PBEsol gives Pt3Gd [Pm-3m] a plasma energy (carriers by spin, each) of 3.5 eV, a states at Fermi level (carriers by spin, each) of 0.38 per eV per atom, an electron phonon coupling lambda (carriers by spin, each) of 0.26 and a transport electron phonon coupling (carriers by spin, each) of 0.29. r2SCAN predicts that A15 Mo3Ge [Pm-3n] has a plasma energy of 5.8 eV, a root mean square Fermi speed of 0.64 ×10⁶ m/s, a coupling weighted logarithmic mean phonon energy of 23 meV, a coupling weighted root mean square phonon energy of 24 meV, a lambda times mean square phonon energy of 270 meV² and a phonon energy below which half of lambda lies of 23 meV. r2SCAN gives ZrGe2 [Cmcm] a plasma energy (a) of 4.0 eV, a plasma energy (b) of 2.1 eV and a plasma energy (c) of 4.2 eV. r2SCAN gives Rh2Ca [Fd-3m] a plasma energy of 4.8 eV, a root mean square Fermi speed of 0.36 ×10⁶ m/s, a states of both spins at Fermi level of 1.21 per eV per atom, an electron phonon coupling lambda of 1.76, a transport electron phonon coupling of 1.64 and a phonon energy below which half of the transport coupling lies of 11 meV. Measurements on it find an electron–phonon coupling constant of 0.63 (polycrystal, by McMillan's formula, McMillan equation). PBEsol + SOC gives ScZrBi [P4/nmm] a plasma energy of 3.3 eV, a root mean square Fermi speed of 0.33 ×10⁶ m/s, a states of both spins at Fermi level of 0.94 per eV per atom, an electron phonon coupling lambda of 0.47, a transport electron phonon coupling of 0.49 and a phonon energy below which half of the transport coupling lies of 15 meV. r2SCAN predicts that Ba3Nb4O12 [Im-3m] has a plasma energy of 3.6 eV, a root mean square Fermi speed of 0.59 ×10⁶ m/s, a states of both spins at Fermi level of 0.20 per eV per atom, an electron phonon coupling lambda of 0.23, a transport electron phonon coupling of 0.28 and a phonon energy below which half of the transport coupling lies of 45 meV. r2SCAN predicts that LaRh2Ge2 [I4/mmm] has a plasma energy of 4.0 eV, a root mean square Fermi speed of 0.52 ×10⁶ m/s, a coupling weighted logarithmic mean phonon energy of 15 meV, a coupling weighted root mean square phonon energy of 18 meV, a lambda times mean square phonon energy of 94 meV² and a phonon energy below which half of lambda lies of 14 meV. r2SCAN predicts that Cu3AsS4 [P-43m] has a plasma energy of 2.1 eV, a root mean square Fermi speed of 0.36 ×10⁶ m/s, a states of both spins at Fermi level of 0.24 per eV per atom, an electron phonon coupling lambda of 0.25, a transport electron phonon coupling of 0.34 and a phonon energy below which half of the transport coupling lies of 18 meV. r2SCAN gives HfScB4 [P6/mmm] a plasma energy of 5.5 eV, a root mean square Fermi speed of 0.73 ×10⁶ m/s, a coupling weighted logarithmic mean phonon energy of 49 meV, a coupling weighted root mean square phonon energy of 60 meV, a lambda times mean square phonon energy of 960 meV² and a phonon energy below which half of lambda lies of 62 meV. PBEsol + SOC gives Sn2PdRhBa [P4/nmm] a plasma energy (a) of 4.2 eV and a plasma energy (c) of 2.9 eV. PBEsol + SOC gives Al2Rh3Ta [P4/mmm] a plasma energy of 5.3 eV, a root mean square Fermi speed of 0.69 ×10⁶ m/s, a coupling weighted logarithmic mean phonon energy of 14 meV, a coupling weighted root mean square phonon energy of 17 meV, a lambda times mean square phonon energy of 80 meV² and a phonon energy below which half of lambda lies of 12 meV. PBEsol + SOC gives Nb2CTeS [P3m1] a plasma energy of 1.5 eV, a root mean square Fermi speed of 0.31 ×10⁶ m/s, a coupling weighted logarithmic mean phonon energy of 21 meV, a coupling weighted root mean square phonon energy of 28 meV, a lambda times mean square phonon energy of 160 meV² and a phonon energy below which half of lambda lies of 22 meV.